r2SCAN meta-GGA predicts that Hf6IrPbBi [P-6] has an atomic volume of 21.8 Å³ per atom.
r2SCAN+rVV10 predicts that CsEuBr3 (cesium europium bromide) [Pnma, No. 62] has an atomic volume of 39.1 Å³ per atom. Experimentally, CsEuBr3 (Pnma) has a volume of 40.32 Å³/atom (299 K, diffraction).
r2SCAN meta-GGA predicts that NdCrOS [P4/nmm, No. 129] has a formation enthalpy of -2.25 eV/atom.
r2SCAN meta-GGA gives EuIrSi2 [Cmcm, No. 63] a magnetic moment per atom of 0.00 μB per atom.
GGA-PBE gives BaI9 [Cm, No. 8] an atomic volume of 142.8 Å³ per atom.
PET-MAD corrected by r2SCAN, by thermodynamic integration predicts that Cu2BeZn [P4/mmm] has a relative volume change upon melting from a DFT-corrected interatomic potential of 4.4 %.
r2SCAN+rVV10 predicts that Ba2Ni3C6 [P-3m1, No. 164] (remark: the magnetic order is undecided) has a magnetic moment per atom of 0.06 μB per atom.
HSE06 hybrid DFT gives USb2O6 [C2/m, No. 12] a computed bandgap of 2.60 eV.
r2SCAN+rVV10 predicts that TlPd2Se3 [P-3m1, No. 164] has a modulus of elasticity in shear of 19 GPa and a modulus of elasticity of 50 GPa.
r2SCAN+rVV10 gives NaHfON [P21/m, No. 11] a theoretical density of 7.72 g/cc and an energy of cohesion of 6.12 eV/atom.
r2SCAN+rVV10 predicts that Rb2LiVS4 [Fddd, No. 70] has a magnetic moment per atom of 0.00 μB per atom.
r2SCAN meta-GGA predicts that KAgF4 (potassium tetrafluoroargentate(III)) [C2/m, No. 12] has a magnetic moment per atom of 0.00 μB per atom.